DFT results

Crystal & Symmetry & Case & Theory & Remark & Result & experiment \\
\hline
MgCd₂Zn₃Se₆ & #156 & on the lattice of MgCd2Zn3S6 & HSE06 & - & calculated Eg (direct) 2.171 eV & - \\
MnIn & #191 & +2% uniaxial strain along [11-20] & r2SCAN & - & N(E) within ~0.2 eV of EF 0.482 states/eV per atom; degree of spin polarisation around EF -39.65 %; max. atomic spin moment ms 3.936 μB; ΔE vs. the undeformed cell 2.990 meV per atom; axial stress under uniaxial loading (tensile positive) 2.191 GPa & - \\
NaFeI₄ & #82 & - & MACE-MPA-0 (machine-learned potential) & not the ground state; doubtful: it relaxed to a cell whose proportions differ from the given one's by over 8% & formation enthalpy -0.70 eV per atom & - \\
PbSnSSe & #160 & +2.4% biaxial strain in the (0001) plane & HSE06 & doubtful: the cells may differ in a second way, such as a distortion that only some of them made, so their differences needn't come from the stated change & calculated Eg (direct) 0.386 eV & - \\
ordered AgSe₀.₇₅S₀.₂₅ & #6 & - & r2SCAN & - & ρ 6.796 g/cm3; average nearest-neighbour interatomic distance 2.525 Å; lattice parameter a 6.757 Å; cell length b 3.761 Å; lattice constant c 7.334 Å; β (conventional cell) 113.3 ° & - \\
Li₂CaI₄ & #12 & - & PBEsol & - & hole conductivity effective mass (directional harmonic mean) 0.737 m_0; GH 5.31 GPa; E_Hill 13.99 GPa; polycrystalline Poisson's ratio ν (Hill average) 0.317; speed of sound (longitudinal, polycrystalline) 2.287 km/s & - \\
In₄Al₂As₃Sb₃ & #156 & - & r2SCAN & - & formation enthalpy -0.30 eV per atom & - \\
Be2Mg2Se3Te & R3m & -2% uniaxial strain along [1-100] & DD-RSH-CAM & - & calculated band gap 2.46 eV & - \\
BaGa₃Si & #107 & - & PBEsol & - & elastic stiffness constant C33 107.5 GPa; elastic stiffness constant C44 54.46 GPa; direction-averaged ωp 4.626 eV; ħω_p,ab 5.456 eV; unscreened plasma frequency along c 2.161 eV; directionally averaged resistivity–mean free path product 23.89 10⁻¹⁶ Ω m² & - \\
CuPt-ordered In₀.₅Al₀.₅P & - & at 4 GPa & LDA & - & calculated band gap 1.16 eV & In0.5Al0.5P (zincblende random alloy, F-43m): smallest direct gap 2.6 eV (film, low-temperature optical absorption) \\
HfTiNbC₃ & #107 & - & SevenNet-l3i5 (machine-learned potential) & without LO-TO splitting & ω_max(Γ) 710 cm^-1 & - \\
HfMoGe₄ & #12 & on the lattice of NbMoGe4 & HSE03 & - & calculated band gap 0.00 eV & - \\
TlBiS₂ & #166 & at 1 GPa & r2SCAN & - & mean atomic volume 26.7 Å^3/atom & TlBiS2 (R-3m) at ambient pressure: volume 26.59 Å³/atom (295 K, diffraction) \\
RuRh & Pmmn & on the lattice of RuPt & SOGGA & - & N(E) within ~0.2 eV of EF 1.097 states/eV per atom; average electron speed at the Fermi level 4.632 10⁵ m/s & - \\
SnO₂ & #31 & - & PBEsol & - & formation enthalpy -1.60 eV per atom & SnO2 (tetragonal, P42/mnm): formation enthalpy -580.7 kJ/mol (298 K) \\
Al₃BN₂P₂ & #115 & - & PBEsol & doubtful: the gap is so narrow that the bands may be inverted & electron band mass 0.37 m_0 & - \\